At the r2SCAN level, Cs5AuSOSe (space group P4mm) shows a calculated energy gap of 2.01 eV.
According to LDA, 1T-PtS2 (space group P-3m1) (+3% biaxial strain in the (10-10) plane) has an elastic strain energy of 12.03 meV atom⁻¹ and a mean in-plane normal stress in the tension-positive convention of 3.850 GPa.
At the PBEsol level, scandium indium nitride (ScInN2) (space group P4/nmm, No. 129) shows a single-crystal elastic constant C13 of 130.4 GPa, a single-crystal elastic constant C33 of 318.0 GPa, a single-crystal elastic constant C44 of 134.5 GPa, a Poisson's ratio (Hill) of 0.240, a longitudinal sound velocity vl (polycrystalline) of 7.383 km/s and a polycrystalline shear wave velocity of 4.317 km/s.
At the r2SCAN level, Ga4In2PSb5 (space group P3m1, No. 156) (+2.4% biaxial strain parallel to (11-20), zero out-of-plane strain) shows a wavenumber of the lowest-lying optical phonon at the Brillouin zone centre (negative if imaginary) of 27.87 cm^-1.
At the LDA level, Cu2Sb-type MnAlGe (space group P4/nmm) (at 5 GPa) shows a net magnetic moment μ of 0.66 Bohr magnetons per atom. Experiment gives MnAlGe (P4/nmm) a net moment of 0.567 μB/atom (extrapolated to 0 K, by magnetisation measurements, on a single crystal).
At the optB88-vdW level, titanium niobium selenide (TiNbSe4) (space group P2/m, No. 10) (under biaxial strain of +2% in the (001) plane) shows a V/N of 23.2 Å^3/atom.
At the PBEsol level, gallium tantalum oxide (GaTaO4) (space group Cmmm, No. 65) shows an average electron effective mass of 0.60 mₑ.
At the PBEsol level, the Al-Zn compound AlZn (space group Cm, No. 8) (at the lattice parameters of AlCu) shows a λep of 0.464 and a conduction-electron mean free path at 300 K of 13.17 nm.
According to r2SCAN, Cu3VS2Te2 (space group Cmm2, No. 35) (remark: without LO-TO splitting) has a highest-frequency Γ mode without LO–TO splitting of 435 cm^-1.
At the AM05 level, BaSbBiO6 (space group P312, No. 149) shows an E_form of -1.53 eV/atom.
At the MACE-MPA-0 (machine-learned potential) level, niobium copper germanide (Nb2CuGe) (space group P4/mmm, No. 123) shows a V/N of 15.6 Å^3/atom.
According to r²SCAN+D3(BJ), sodium lithium indium telluride (NaLiIn2Te4) (space group I-4, No. 82) has a V/N of 35.2 Å^3/atom.
According to LDA, magnesium silver aluminum selenide (Mg2AgAlSe4) (space group I-42m, No. 121) (+2.4% biaxial strain parallel to (001), zero out-of-plane strain) has an elastic strain energy of 10.29 meV atom⁻¹ and a mean in-plane normal stress in the tension-positive convention of 2.726 GPa.
According to PBEsol, ZnBiO2I (space group I4mm, No. 107) has a calculated lowest direct bandgap of 2.003 eV.
According to PBEsol, MgPbF6 (space group Fm-3m) has a Hill shear modulus of 32.66 GPa, a Young's modulus E in the Hill approximation of 85.04 GPa, a single-crystal elastic constant C11 of 177.6 GPa, a single-crystal elastic constant C12 of 18.58 GPa and a single-crystal elastic constant C44 of 16.21 GPa.
According to HSE06, YSF (space group Pnma, No. 62) (at the lattice parameters of LaSF) has a calculated energy gap of 3.86 eV.
At the optB88-vdW level, the W-Mo-Ru compound WMoRu2 (space group Pmmm, No. 47) shows a density of states N(E) averaged over approximately EF ± 0.2 eV of 1.099 states/eV per atom and a mean Fermi velocity ⟨vF⟩ of 4.686 10⁵ m/s.
At the MACE-MPA-0 (machine-learned potential) level, Ir2InGe (space group P4/mmm) shows a single-crystal elastic constant C44 of 29.13 GPa, a Poisson's ratio (Hill) of 0.389, a longitudinal sound velocity vl (polycrystalline) of 4.348 km/s, a polycrystalline shear wave velocity of 1.853 km/s and a Debye temperature ΘD from the average sound velocity of 248.5 K.
At the HSE06 level, Ni5GeSi (space group P4/mmm, No. 123) (remark: without LO-TO splitting) shows a highest-frequency Γ mode without LO–TO splitting of 416 cm^-1.
According to HSE06, the Sr-Mg compound SrMg4 (space group Fmmm, No. 69) has a V/N of 30.1 Å^3/atom. As measured, SrMg4 (P63/mmc) has a volume of 30.15 Å³/atom (diffraction).
According to PBEsol, titanium gallium silicide (Ti6GaSi) (space group P-6m2, No. 187) has a bulk modulus B0 of 135 GPa.
According to PBEsol, AgCuGa2Te3S (space group Cm, No. 8) (under biaxial strain of +3% in the (001) plane) has a calculated energy gap of 0.00 eV.
According to r²SCAN+D3(BJ)-ATM, NaLuSb2O6 (space group R3, No. 146) (remark: without LO-TO splitting) has a highest-frequency Γ mode without LO–TO splitting of 688 cm^-1.
According to r2SCAN, the Y-Ag-Sn compound Y2AgSn (space group Fm-3m, No. 225) has a V/N of 25.1 Å^3/atom.
At the r2SCAN level, B2AlP2As (space group I-4m2) shows a mh* (harmonic average over directions) of 0.288 mₑ.
At the r2SCAN level, hexagonal WSi2 (space group P6222) (+0.8% uniaxial strain along [11-20]) (remark: doubtful: the gap is so narrow that the bands may be crossed or inverted) shows a calculated energy gap of 0.10 eV. When WSi2 (hexagonal, P6222) is measured, the band gap is 0.4 eV (film, from temperature dependence of resistivity, resistivity versus temperature).
At the mBEEF level, MgAgBi (space group P63mc) shows an E_form of -0.15 eV/atom.
According to PET-OMat-S (machine-learned potential), barium zirconium vanadium oxide (BaZrV2O8) (space group P-3m1, No. 164) (remark: without LO-TO splitting) has a highest-frequency Γ mode without LO–TO splitting of 944 cm^-1.
According to PBEsol, Mg6NPBi2 (space group Fm-3m, No. 225) has an E_form of -0.51 eV/atom.
At the optB88-vdW level, the Y-Sc-Pt-Pd compound Y2ScPt6Pd3 (space group C2/m, No. 12) shows a density of states N(E) averaged over approximately EF ± 0.4 eV of 0.702 states/eV per atom.
At the vdW-DF3-opt2 level, the Ba-Ca-Zn compound BaCaZn (space group P4/nmm, No. 129) shows a V/N of 34.3 Å^3/atom.
At the r2SCAN level, the Li-Cu compound Li2Cu (space group I4/mmm, No. 139) shows an ab-plane ρ × λ of 7.613 10⁻¹⁶ Ω m² and a ρλ along the c-axis of 10.91 10⁻¹⁶ Ω m².